compound, space group, case, functional, remark, result, observed
Cd₄GeS₃Te₂, "I4mm, No. 107", -, MACE-MPA-0 (machine-learned potential), -, volume 25.4 Å³/atom, -
L10 GaTi, -, -, DFT (r2SCAN), -, density of states N(E) averaged over approximately EF ± 0.2 eV 0.621 states/eV per atom; average Fermi velocity 4.727 10⁵ m/s, -
InMg₁₀Tl, "C2, No. 5", -, DFT-PBE, -, volume 23.1 Å³/atom, -
trigonal Te, "P3₁21, No. 152", +3% shear strain between [1-100] and [0001], PET-OMAD-S+D3(BJ) (machine-learned potential), doubtful: it relaxed to a cell whose proportions differ from the given one's by over 8%; without LO-TO splitting, highest-frequency Γ mode without LO–TO splitting 111 1/cm, unstrained Te (P3221): highest zone-centre phonon = 141 cm⁻¹ (Raman at room temperature)
cubic Laves phase Co₂Ti, -, -, DFT-PBEsol, -, frequency of the lowest Γ-point optical mode (negative values denote imaginary frequencies) -27.72 1/cm, -
RuSi, F-43m, -, DFT-PBEsol, -, E_f 0.37 eV/atom, "RuSi (phase not stated): formation enthalpy = -84.5 kJ/mol, or -0.438 eV/atom (298 K)"
Ta6NbC7, R-3m, -, DFT-PBEsol, -, density of states N(E) averaged over approximately EF ± 0.4 eV 0.314 states/eV per atom, -
Pb₂SeSnTe₂, "Imm2, No. 44", -, DFT-PBE, -, theoretical density 7.171 g/cc; mean NN distance 3.037 Å; a 4.527 Å; unit-cell edge length b 13.57 Å; c 6.541 Å; average distance from the Pb site to its 6 nearest neighbors 3.227 Å, -